First-principles data

| Crystal | Symmetry | System | experimental value | Functional | Remark | Result |
|---|---|---|---|---|---|---|
| Pd2Tm5Sb | I4/mcm, tetragonal | - | - | r2SCAN | - | formation energy -0.9 eV per atom |
| HgCuBa2O4 | P4/mmm, tetragonal | - | - | r2SCAN | - | formation energy -1.8 eV per atom |
| 0.6 µm layer of doped (1 × 10¹⁵/cm³) AlAs | - | - | - | VASP (mBJ) | - | breakdown voltage 32.5 V; electron ionisation threshold energy 3.51 eV |
| CsK2NaV2O6F2 | P-3m1 | - | - | derived from our DFT code (HSE06), and from the study of self-trapping (r²SCAN, with the carrier's self-interaction removed) | - | calculated band gap minus the self-trapped hole level depth 3.77 eV |
| fourfold-coordinated Cl adjacent to Sn and Sc in Y2O3 at Δμ(O) = −4 eV | - | - | - | VASP (PBEsol, Makov-Payne) | - | E_relax for the first trapped electron 1.13 eV; optical trap energy of the first electron 2.54 eV; effective correlation energy U -0.390 eV |
| YPt2 | Fd-3m | - | - | PBEsol | - | magnetic moment 0.0 μB/atom |
| LuOAt | P4/nmm, tetragonal | - | - | HSE06+D3 | - | calculated smallest valence-to-conduction band separation at the same k-point 3.67 eV; crystallographic density D_x 9.75 g cm⁻³; energy above the lowest-energy combination of other phases -121 meV/atom |
| Na3AsS4 | P-421c | - | - | PBEsol | - | magnetic moment 0.0 μB/atom |
| 20 µm thick 3C-AlN layer doped at 2 × 10¹⁵ cm⁻³ | - | - | - | PBE bands corrected to HSE06 with PBE electron-phonon scattering, in energy-diffusion and device equations | - | breakdown voltage 6400 V |
| AlSr3P3 | Pnma, orthorhombic | - | - | r2SCAN | - | magnetic moment 0.0 μB/atom |
| YHS | P-6m2, hexagonal | - | - | r²SCAN+D4 | - | magnetic moment 0.0 μB/atom |
| CsNa2BO3 | Pmmn | - | volume = 14.52 Å³/atom (diffraction) | r2SCAN | - | V/N 14 A^3/atom |
| WSr3N4 | Pbca, orthorhombic | - | - | r2SCAN | - | formation energy -1.2 eV per atom |
| TiC on thirteen monolayers of aluminum nitride on GaN strained by −2%, with indium in atomic plane 2 of the channel | - | - | - | Our DFT code (PBE) | planes in order from the GaN | 2DEG density 16.0 10¹²/cm²; average potential barrier height 2.37 eV; min. buckling of a nitride atomic layer 0.61 Å; 2DEG depth 3.81 Å; subband energy separation 0.997 eV |
| NaRbO2 | P63/mmc, hexagonal | - | - | HSE06 | - | calculated smallest valence-to-conduction band separation at the same k-point 3.25 eV |
| hydrogen dissolved in W alloyed with 200 ppm Zr at 280 °C under +0.8 GPa | - | - | - | PBE | positive pressure is hydrostatic tension | migration energy barrier 0.158 eV; E_bind (trap) 0.268 eV |
| LaHSe | P63/mmc, hexagonal | - | - | r2SCAN | - | formation energy -1.8 eV per atom |
| Hf2ReAl | Fm-3m | (110) surface | - | r²SCAN+rVV10 | - | vacuum work function 4.5 eV |
| Si–45% Ge alloy with boron doping of 10^19.87 cm⁻³, grown at 900 °C under a hydrogen partial pressure of 10^0 bar and post-annealed at 625 °C | - | - | - | HSE (25% exact exchange in Si, 33% in Ge) defect energies in mass action | an upper limit | log10 of the number of compensating elementary charges per cm³ 12 |
| Cd3I2 (01-11) | P-3m1, trigonal | - | - | r²SCAN+rVV10 | - | ionization potential (IP) 5.3 eV |
| SiO2 | P3121, trigonal | - | formation enthalpy = -910.94 kJ/mol (alpha quartz) | r²SCAN+rVV10 | - | formation energy -3.1 eV per atom |
| Ti Σ7(21-30) with F and Y | - | - | - | VASP (PBEsol) | - | γ_GB -0.307 J/m²; average segregation energy -0.938 eV per solute; excess volume per GB area ΔV/A 1.05 Å |
| Sn3CoPr (100) | I4mm, tetragonal | - | - | learned potential, on a structure that it relaxed and DFT didn't | - | E_ads(C) from an ML potential on its own relaxed geometry without DFT relaxation 2.39 eV; ML-potential ΔE_ads(CH3) on the ML-relaxed, not DFT-relaxed, structure 0.64 eV; E_ads(C) − E_ads(CH3) (ML potential energies and geometry, not DFT-relaxed) 1.74 eV |
| Mg2ZnCl6 | Cm | - | - | r2SCAN | - | formation energy -1.9 eV per atom |